First-principles data

Q: What does GGA-PBEsol give for ScInN2 [Pmmn]?
A: The hole effective mass (harmonic mean over directions) is 0.574 m0, the shear modulus (VRH average) is 114.2 GPa, the E_Hill is 286.4 GPa, the isotropic Poisson ratio (VRH) is 0.254 and the speed of sound (longitudinal, polycrystalline) is 7.269 km s⁻¹.

Q: What does MACE-MPA-0 (machine-learned potential) give for CrC₂ [P6/mmm] (remark: not the ground state; without LO-TO splitting)?
A: The maximum zone-center phonon frequency (no LO-TO splitting) is 1075 cm⁻¹.

Task: estimate the HSEsol result for L12 TiIr₃.
Answer: volume 13.8 Å3/atom
In experiments on it, the volume is 14.36 Å³/atom (diffraction).

Task: estimate the GGA-PBEsol result for Te₂SeSO₈ [Cm] (+2% biaxial strain in the (010) plane).
Answer: E_strained − E_unstrained 1.953 meV per atom and mean in-plane stress σ_∥ (positive = tensile) 0.969 GPa

Q: What does GGA-PBEsol give for La2CuSi [Fm-3m]?
A: The softest optical mode frequency at q = 0 (negative if unstable) is 54.27 cm⁻¹.

Task: estimate the r²SCAN result for Mg₂Zn₂STe₃ [Pm].
Answer: hole effective mass (harmonic mean over directions) 0.370 m0

Task: estimate the r²SCAN result for NaGaSnS4 [I-4] (remark: without LO-TO splitting).
Answer: maximum zone-center phonon frequency (no LO-TO splitting) 369 cm⁻¹

Q: What does r²SCAN give for Y₆Hg₂AlIn₃ [I4mm]?
A: The mean density of states in a window of roughly ±0.4 eV centred on E_F is 0.599 states/eV per atom.

Task: estimate the r²SCAN+rVV10 result for SrSnP [P4/nmm].
Answer: volume 28.3 Å3/atom

Q: What does TM give for Ge₂C₃ [I4̄m2]?
A: The volume is 10.5 Å3/atom.

Q: What does rVV10+U give for Cu2Al2SSe3 [C2]?
A: The polycrystalline shear wave velocity is 2.591 km s⁻¹ and the Debye temperature from elastic wave velocities is 308.4 K.

Q: What does r²SCAN+SOC give for L12 Pt3In [Pm-3m]?
A: The heat of formation is -0.40 eV atom⁻¹.

Task: estimate the AM05 result for CdHgS2 [Pmc21].
Answer: volume 25.4 Å3/atom

Q: What does GGA-PBEsol give for Na2LaBiTe3S [Pm]?
A: The ε_∞ (isotropic average) is 9.106 and the direction-averaged n(0) is 3.018.

Q: What does GGA-PBEsol give for ZnO [F4̄3m] (+4.5% uniaxial strain along [001]) (remark: without LO-TO splitting)?
A: The maximum zone-center phonon frequency (no LO-TO splitting) is 403 cm⁻¹.
When ZnO (P63mc) is measured, the highest zone-centre phonon is 552 cm⁻¹ (the silent B1 mode, at 10 K, by inelastic neutron scattering, on a single crystal).

Task: estimate the r²SCAN result for CrAu₄ [C2/m] (+4.5% biaxial strain in the (001) plane).
Answer: volume 17.6 Å3/atom